Computed values

DFT-r2SCAN gives Zn₂GaSbN₄ (space group #82) a volume of 12.4 Å³ per atom.
DFT-r2SCAN predicts that SrCu₄Se₄ (space group #164) has a volume of 20.1 Å³ per atom.
r²SCAN+rVV10 predicts that Ca2HgO2Cl2 (space group C2/m) has a volume of 20.3 Å³ per atom.
DFT-r2SCAN gives CaB2C2 (space group I4/mcm) a volume of 10.6 Å³ per atom.
DFT-HSE06 gives CdSiO3 (space group R-3c) a volume of 9.1 Å³ per atom. When CdSiO3 (P21/c) is measured, the volume is 12.62 Å³/atom (293 K, diffraction).
DFT-r2SCAN gives LiCoGe (space group #129) a volume of 14.6 Å³ per atom.
DFT-r2SCAN predicts that Sr₄CdZnP₄ (space group #11) has a volume of 26.2 Å³ per atom.
DFT-r2SCAN gives GaSbO₄ (gallium antimonate) (space group #65) a volume of 10.8 Å³ per atom.
DFT-r2SCAN gives LaNiCd₂ (space group #63) a volume of 21.6 Å³ per atom.
DFT-PBEsol predicts that Al4Ge7Si2As3 (space group P-4m2) has a volume of 22.5 Å³ per atom.
DFT-PBEsol gives ZrW2B4 (space group Immm) a volume of 10.1 Å³ per atom.
DFT-r2SCAN predicts that Sr₆GaGe (space group #38) has a volume of 42.2 Å³ per atom.
r²SCAN+rVV10 gives Tl₂MgSiSe₄ (space group #8) a volume of 27.8 Å³ per atom.
rev-vdW-DF2 predicts that Li2(BH4)Cl (space group I41/a) has a volume of 9.5 Å³ per atom.
DFT-r2SCAN predicts that Li₂PbF₄ (space group #97) has a volume of 12.9 Å³ per atom.
r²SCAN+rVV10 predicts that wurtz-kesterite Li₂ZnSnSe₄ has a volume of 24.4 Å³ per atom. Experiment gives Li2ZnSnSe4 (Pc) a volume of 24.45 Å³/atom (296 K, diffraction).
DFT-r2SCAN gives AgF (silver monofluoride) (space group #119) a volume of 14.7 Å³ per atom. In the lab, AgF (Fm-3m) shows a volume of 14.89 Å³/atom (diffraction).
r²SCAN+D4 predicts that WMoSe₄ (space group #25) has a volume of 22.9 Å³ per atom.
r²SCAN+rVV10 gives LiNbWO6 (space group R3) a volume of 11.5 Å³ per atom. When LiNbWO6 (P-421m) is measured, the volume is 11.29 Å³/atom (diffraction).
DFT-r2SCAN predicts that TlEr2In3O9 (space group P63cm) has a volume of 13.8 Å³ per atom.
DFT-r2SCAN gives Hg₅Cl₄ (space group #12) a volume of 28.5 Å³ per atom.
DFT-r2SCAN predicts that ScP₃O₉ (scandium metaphosphate) (space group #155) has a volume of 13.5 Å³ per atom. Experimentally, ScP3O9 (I-43d) has a volume of 14.33 Å³/atom (diffraction).
DFT-PBEsol predicts that PtSnGe (space group F-43m) has a volume of 20.3 Å³ per atom.
r²SCAN+rVV10 gives Cs2Se3S2 (space group Cmc21) a volume of 31.7 Å³ per atom.